Formula  Space group  Case  experimental value  Functional  Remark  net magnetization [μB per atom]
Fe4Co5Ni  #123  +3% strain along the [100] axis, no transverse cell relaxation  -  DFT (PBEsol)  -  2.0
MnCl2  #12  (001) in-plane biaxial strain of +2.4%, no out-of-plane cell relaxation  -  rev-vdW-DF2  -  0.0
Mn3SnN  R-3m  +0.5% biaxial strain in the (0001) plane  unstrained Mn3SnN (perovskite, Pm-3m): saturation moment per atom = 0.396 μB (ferromagnetic, per Mn atom)  DFT (PBE)  -  0.0
GdRu2Fe2Ge2  #58  -  -  PBE+U  -  0.5
Cu3Au-type MnNi3  -  -  saturation moment per atom = 1.1 μB (Cu3Au type, 0 K, ordered)  SCAN  -  1.4
CsK2Co2F9  P63/mmc  -  -  r2SCAN meta-GGA  -  0.6
CaMnAsBi  I4/mmm  -  -  DFT (PBE)  -  0.0
CaFe2S4  I41/amd  -  -  r2SCAN meta-GGA  -  0.0
BiCoO2S  #25  at 1.5 gigapascals  -  optB88-vdW  -  0.0
MgMn2O4  #70  -  MgMn2O4 (phase not stated): saturation moment per atom = 0.029 μB (4.2 K, approximate)  PBE+U  -  0.0
SrCo9Ge4  I4/mcm  -  -  DFT (PBE)  -  0.5
VAu4Cd  #4  -  -  DFT (PBE)  -  0.0
L12 Fe3Pt  #221  -  saturation moment per atom = 2.2 μB (Cu3Au (L1_2) type, ordered, extrapolated to 0 K, magnetization)  DFT (PBEsol)  -  2.1
NiAs-type CrTe  -  -2.4% biaxial strain parallel to (11-20)  unstrained CrTe (P63/mmc): saturation moment per atom = 1.25 μB (0 K)  BLYP  -  1.6
VSSe  #156  -2% biaxial strain parallel to (0001)  -  PBE+D3(BJ)  -  0.3
V2Sb2Ga2O9  #55  -  -  r2SCAN meta-GGA  -  0.0
1T-CrTe2  -  -  saturation moment per atom = 0.5667 μB  DFT-LDA  -  0.8
Pb3SnRu2O9  #123  -  -  HSE06 hybrid DFT  -  0.3
L10 FePt  -  (001) in-plane biaxial strain of +1%, no out-of-plane cell relaxation  unstrained FePt (P4/mmm): net moment = 1.7 μB/atom  PW91  -  1.6
ReTe2  #164  -  -  HSE06 hybrid DFT  -  0.7
VSn4S9Se  P3m1  +2.4% biaxial strain in the (0001) plane  -  DFT-LDA  -  0.1
Mn3FeSb4  #10  -  -  MS2  -  1.5
Co10NiCu  #156  -0.8% biaxial strain parallel to (0001)  -  DFT (PBE)  doubtful  1.4
C14 Laves phase NbCo2  -  -  -  TPSS  -  0.5